Calculated properties

## InGaSe3 (R3m)
PBE+D3(BJ) results
atomic volume: 25.4 Å3/atom

## ferroelectric LiNbO3 (R3c)
MACE-MPA-0 (machine-learned potential) results
atomic volume: 11.2 Å3/atom
experimental value: volume 10.61 Å³/atom (293 K, diffraction)

## Sb2S3 (C2/m)
PBE+D3(BJ) results
atomic volume: 23.8 Å3/atom
experimental value: Sb2S3 (Pnma): volume 24.30 Å³/atom (diffraction)

## Ga2AlN2P (I-4m2)
PET-OMAD-S (machine-learned potential) results
atomic volume: 13.5 Å3/atom

## Hf2ZrTiO8 (C222)
SevenNet-l3i5 (machine-learned potential) results
atomic volume: 13.7 Å3/atom

## monoclinic indium gallium nitride InGa$_{3}$N$_{4}$ (#8)
DFT (PBEsol) results
atomic volume: 12.3 Å3/atom

## MgZnO2 (R-3m)
DFT (r2SCAN) results
atomic volume: 9.5 Å3/atom

## SnGeSi (Cm)
DFT-LDA results
atomic volume: 25.1 Å3/atom

## LaNbO4 (I41/a)
SevenNet-0 (machine-learned potential) results
atomic volume: 14.5 Å3/atom
experimental value: LaNbO4 (C2/c): volume 13.85 Å³/atom (diffraction)

## rhombohedral Ga$_{7}$As$_{4}$Sb$_{3}$ (#146)
r2SCAN+SOC results
atomic volume: 25.2 Å3/atom

## pyrite-type PtBi2 (Pa-3)
DFT (PBEsol) results
atomic volume: 25.2 Å3/atom
experimental value: volume 25.09 Å³/atom (diffraction)

## lithium fluoride LiF
PET-MAD-S 1.6 (machine-learned potential) results
atomic volume: 8.0 Å3/atom
experimental value: volume 8.17 Å³/atom (diffraction)

## monoclinic Ga$_{5}$AlP$_{5}$N (#8)
DFT (PBE) results
atomic volume: 19.1 Å3/atom

## TaMo3CN3 (P3m1)
DFT (r2SCAN) results
atomic volume: 10.3 Å3/atom

## orthorhombic HfZrW$_{3}$Ti$_{3}$Si$_{8}$ (#25)
DFT (PBE) results
atomic volume: 15.7 Å3/atom

## hexagonal platinum silicide Pt$_{2}$Si$_{3}$ (#194)
DFT (PBE) results
atomic volume: 16.2 Å3/atom

## monoclinic Ge$_{3}$Sb$_{2}$Se$_{2}$STe$_{3}$ (#8)
DFT (PBEsol) results
atomic volume: 26.6 Å3/atom

## Suzuki phase Na$_{6}$MnCl$_{8}$
r2SCAN+rVV10 results
atomic volume: 22.6 Å3/atom
experimental value: volume 23.59 Å³/atom (diffraction)

## HfTi3O8 (Immm)
DFT (PBEsol) results
atomic volume: 10.9 Å3/atom

## monoclinic intermetallic IrPd$_{3}$ (#11)
DFT-LDA results
atomic volume: 14.0 Å3/atom

## wolframite-type NiWO$_{4}$
MACE-MPA-0 (machine-learned potential) results
atomic volume: 11.3 Å3/atom
experimental value: volume 10.65 Å³/atom (diffraction)

## scheelite-type PbWO4 (I41/a)
PET-OMat-S (machine-learned potential) results
atomic volume: 15.8 Å3/atom
experimental value: volume 14.91 Å³/atom (1 K, diffraction)

## rock-salt SnS
SevenNet-0 (machine-learned potential) results
atomic volume: 25.0 Å3/atom
experimental value: volume 24.39 Å³/atom (diffraction)

## monoclinic Zr$_{2}$O$_{2}$STe (#4)
DFT-LDA results
atomic volume: 16.4 Å3/atom